crystal	symmetry	system	theory	remark	result	experimental value
ScGaAs2O8	P-4, tetragonal	-	MACE-MPA-0 (machine-learned potential)	-	wavenumber of the lowest-lying optical phonon at the Brillouin zone centre (negative if imaginary) 27.98 1/cm	-
Zn3STe2	I4/mmm, tetragonal	-	GGA-PBEsol	-	mean atomic volume 21.0 A^3/atom	-
BeHgZn2Te4	I-42m, tetragonal	-	GGA-PBE	-	harmonic average of the effective mass of holes over crystal directions 0.177 m0	-
M'-LuTaO4	-	-1% uniaxial strain along [010]	GGA-PBEsol	-	harmonic average of the effective mass of holes over crystal directions 1.807 m0; elastic strain energy 0.617 meV/atom; uniaxial stress σ (positive in tension) -1.418 GPa	-
Al2SbBi	R3m, rhombohedral	-	GGA-PBEsol	-	electron effective mass m* 0.03 m0	-
HfSn3Se6S2	-	sheet, +0.75% biaxial strain in its plane	GGA-PBEsol	doubtful: the gap is so narrow that the bands may be inverted	electron effective mass m* 0.34 m0	-
IrCuAl	P3m1, trigonal	-	r2SCAN meta-GGA	doubtful: it includes the strain energy of another functional's geometry	formation enthalpy -0.25 eV per atom	-
high-temperature tetragonal NbPO5	-	-3% biaxial strain in the (001) plane	PET-OMat-S (machine-learned potential)	-	mean atomic volume 12.6 A^3/atom	unstrained NbPO5 (P4/n): volume = 11.97 Å³/atom (298 K, diffraction)
Sc6NiTe2	P-62m, hexagonal	-0.8% uniaxial strain along [11-20]	DFT-LDA	-	theoretical bandgap 0.00 eV	unstrained Sc6NiTe2 (P-62m): band gap = 0 eV (a metal, no gap)
ordered K0.5Na0.5H	P4/mmm, tetragonal	+3% shear strain between [110] and [001]	DFT-LDA	-	wavenumber of the lowest-lying optical phonon at the Brillouin zone centre (negative if imaginary) -39.95 1/cm; mean high-frequency relative permittivity 3.240; directionally averaged long-wavelength refractive index 1.800	-
In2Al2PBi3	Pmm2, orthorhombic	+1.2% biaxial strain in the (010) plane	GGA-PBEsol	-	mean atomic volume 31.8 A^3/atom	-
ordered PtGe0.25Si0.75	Pm, monoclinic	-	r2SCAN+rVV10	doubtful: it includes the strain energy of another functional's geometry	formation enthalpy -0.64 eV per atom	-